Calculated properties

PBE predicts that a neutral vacancy on the Mo sublattice (site 2 of 2) in Mo1 N1 (P6_3/mmc) (32-atom simulation cell) has a N(E) within ~0.4 eV of EF of 0.392 states/eV per atom.
PBEsol gives the (11-20) surface of Pb2 S1 Se1 (R-3m) (6.4 Å thin film) a specific surface energy of 0.6 J/m^2.
HSE06@PBE predicts that the (100) surface of tetragonal YOF (5.7 Å thin film) has an electron affinity χ of 1.1 eV.
PBEsol predicts that In6 N5 P1 (P31m) has an average volume per atom of 17 Å³ per atom.
PBE predicts that the (100) surface of Al4 Cu3 (C2/m) (8.7 Å thin film) has an average nearest-neighbor distance of 2.588 Å, a slab thickness between the outermost nuclei of 8.074 Å and a minimum distance between any two atoms of 2.534 Å.
PBE predicts that the (100) surface of In4AlP2As3 (C2) (9.4 Å film) (remark: doubtful: it includes the strain energy of another functional's geometry) has a specific surface energy of 0.7 J/m^2.
PBEsol predicts that Al1 Ru1 (R-3m) (biaxially strained by -1.5% in the (111) plane) has a lattice parameter a of 4.145 Å and a cell length c of 5.208 Å.
PET-OMat-S (machine-learned potential) predicts that the (11-20) surface of C3 Nb4 (R-3m) (4.7 Å thin film) has a specific surface energy of 2.8 J/m^2.
SCAN predicts that the (010) surface of In3Al2P4Sb (Cm) (8.2 Å film) has an electron affinity χ of 4.0 eV.
Measurements on Na2 S3 Zn2 (C2/c) find a band gap of 3.6 eV (powder, diffuse reflectance). PBE predicts that Na2 S3 Zn2 (P2_1/c) has a calculated direct band gap of 2.167 eV.
PW91 gives the (110) surface of chalcopyrite AgGaS2 (8.2 Å thin film) an electron affinity χ of 4.4 eV.
LDA predicts that a two-dimensional structure of As1 Ga2 I1 (Cm) (2-layer-thick film) (remark: doubtful) has a work function φ of 4.6 eV.
rev-vdW-DF2 gives a neutral Te vacancy in TiMoSe2Te2 (P-6m2) (24-atom cell) a N(E) within ~0.4 eV of EF of 0.445 states/eV per atom.
LDA predicts that Ca2 Pb3 Sb1 Sn2 (P-4m2) has a N(E) within ~0.4 eV of EF of 0.497 states/eV per atom.
r2SCAN gives a neutral vacancy on the Mo sublattice (14-fold site) in Mo2 Nb1 W1 (Cmm2) (36-atom supercell, elemental reference states) (remark: doubtful: it includes the strain energy of another functional's geometry) an E_form of 4.0 eV.
HSE06@PBE gives a two-dimensional structure of S1 Se1 W1 (R3m) (3-layer-thick film) (remark: doubtful) an electron affinity χ of 3.0 eV.